Q: What does our DFT code (PBEsol) give for InP: the InP(110) surface with 2 O and 1 S added, structure a3b37b?
A: The energy change from the start is 1.15 eV.

Q: What does our DFT code (PBE, 216 sites) give for NV⁻ in diamond with side Si?
A: The D is 2366 MHz, the rhombic zero-field splitting parameter E is 247 MHz, the a_iso(¹³C) at C1 is 131 MHz and the b(¹³C) at C1 is 19.2 MHz.

Task: estimate the the study of doping limits (r²SCAN+rVV10, against HSE06's band edges) result for CaBeZnAs2 (space group P-3m1).
Answer: p-type doping limit above the VBM -1.18 eV and n-type Fermi-level limit below EC 0.22 eV

Task: estimate the DFT (PBE) result for Heusler ScCu2Al.
Answer: density 5.52 g/cc, energy relative to the most stable decomposition products -39 meV/atom, E_coh per atom 4.07 eV per atom and density of states at the Fermi level 0.40 per eV per atom

Task: estimate the DFT (PBEsol) result for BaPtGa (space group P213).
Answer: density 8.46 g/cc and density of states at the Fermi level 0.69 per eV per atom

Task: estimate the HSE06 hybrid DFT result for PbVO3Cl (space group Pnma).
Answer: calculated electronic band gap 3.2 eV
As measured, PbVO3Cl (Pnma) has a band gap of 2.25 eV (powder, diffuse reflectance).

Task: estimate the r2SCAN meta-GGA result for beta-PbF2.
Answer: self-trapping energy of the hole polaron 1.37 eV and position of the hole polaron level relative to the valence band edge 2.99 eV

Task: estimate the r2SCAN meta-GGA result for orthorhombic Mn3Fe6Ga3Ge2 (space group No. 63).
Answer: largest local moment 3.47 Bohr magnetons, μ_0M_s 1.55 T, magnitude of the spin polarisation P at the Fermi energy 25 % and E(lowest non-FM order) − E(FM) 5 meV per magnetic atom

Q: What does Quantum ESPRESSO (PBE) give for 6 um of 2H-GaN at a doping level of 1E16/cm3?
A: The breakdown voltage is 742 V, the log10 tunnel current at BV is -1.85 A/cm² and the impact ionisation threshold for holes is 2.93 eV.

Task: estimate the r²SCAN+rVV10 result for a tetragonal ZrSiTe(001) slab (space group No. 139).
Answer: work function 4.9 eV

Task: estimate the VASP (PBEsol) result for ZnTe with 10^15.8 phosphorus dopant atoms per cubic centimetre, synthesized at 700 °C with the anion share set to 0.3.
Answer: log₁₀(p/cm⁻³) 17.65, log₁₀ solid solubility (cm⁻³) 19.87 and supersaturation of the dopant -1.18 eV

Task: estimate the DFT code (PBEsol) result for Si: silicon with 1 C and 2 In added, and 2 Si removed, structure 2e474f.
Answer: energy change from the start -0.17 eV

Task: estimate the r2SCAN meta-GGA result for tetragonal PtPb2 (space group No. 140).
Answer: calculated electronic band gap 0.0 eV

Task: estimate the HSE06 hybrid DFT result for CaPbTeO6 (space group P312).
Answer: calculated lowest direct bandgap 3.60 eV

Q: What does r2SCAN meta-GGA give for hexagonal Mg3PtAu2In3 (space group No. 189)?
A: The density is 9.38 g/cc, the energy relative to the most stable decomposition products is 18 meV/atom, the E_coh per atom is 3.27 eV per atom and the density of states at the Fermi level is 0.33 per eV per atom.

Q: What does HSE06+D3 give for ZrClF (space group R-3m)?
A: The volume per atom is 17 Å³/atom.

Task: estimate the r²SCAN+rVV10 result for tetragonal BaPbSnF6 (space group No. 129).
Answer: magnetic moment per atom 0.0 μB per atom

Q: What does r2SCAN meta-GGA give for ThOsSi (space group P4/nmm)?
A: The volume per atom is 21 Å³/atom.

Q: What does r²SCAN+rVV10 give for tetragonal NaRh2ZnAs (space group No. 139)?
A: The density is 7.45 g/cc, the E_coh per atom is 4.01 eV per atom and the density of states at the Fermi level is 0.52 per eV per atom.

Task: estimate the DFT-LDA result for cubic MgPt2 (space group No. 227).
Answer: volume per atom 17 Å³/atom

Task: estimate the r2SCAN meta-GGA result for monoclinic ZnSnV2O8 (space group No. 12).
Answer: calculated electronic band gap 3.1 eV

Q: What does r2SCAN meta-GGA give for trigonal ScMg2 (space group No. 164)?
A: The density is 2.20 g/cc, the energy relative to the most stable decomposition products is 41 meV/atom, the E_coh per atom is 2.48 eV per atom and the density of states at the Fermi level is 0.64 per eV per atom.

Q: What does PET-MAD corrected by r²SCAN+rVV10, by classical dynamics give for monoclinic KCu3Te2 (space group No. 12) (element: Cu, temperature: 600, vacancies: 0)?
A: The Cu diffusion activation energy Ea (pristine crystal, MD with a DFT-corrected MLIP) is 0.92 eV.

Task: estimate the r²SCAN+rVV10 result for orthorhombic Na3TlI4 (space group No. 65).
Answer: density 4.58 g/cc, energy relative to the most stable decomposition products 21 meV/atom and E_coh per atom 2.71 eV per atom